{"compound": "InAlSe3", "space_group": "C2/m", "method": "mBJ", "calculated minimum direct band gap [eV]": 0.968}
{"compound": "trigonal InGa5P5Sb", "space_group": "P3m1", "method": "DFT (PBE)", "E_f [eV per atom]": -0.28}
{"compound": "tetragonal GeO2", "system": "at 6 GPa", "method": "DFT (PBEsol)", "volumetric strain [%]": -2.455}
{"compound": "MgSnO2", "system": "sheet", "method": "DFT (PBEsol)", "calculated minimum direct band gap [eV]": 3.121}
{"compound": "cubic RbF", "space_group": "Fm-3m", "system": "+1% uniaxial strain along [110]", "method": "DFT (LDA)", "static εr": 6.1, "experiment": "unstrained RbF (Fm-3m): static permittivity 6.497 (300 K)"}
{"compound": "rhombohedral Bi2Te3", "space_group": "R-3m", "system": "-1.6% biaxial strain in the (0001) plane", "method": "HSE06@PBE", "calculated minimum direct band gap [eV]": 0.621, "experiment": "unstrained Bi2Te3 (R-3m): smallest direct gap 0.18 eV"}
{"compound": "monoclinic HfSSe", "space_group": "C2/m", "system": "+0.75% shear strain between [010] and [001]", "method": "optB88-vdW", "remark": "doubtful", "me* [m₀]": 0.46}
{"compound": "wurtzite GaN", "space_group": "P63mc", "system": "-2% uniaxial strain along [1-100]", "method": "GFN1-xTB (tight binding)", "atomic volume [A^3/atom]": 12.8, "experiment": "unstrained GaN (P63mc): volume 11.52 Å³/atom (diffraction)"}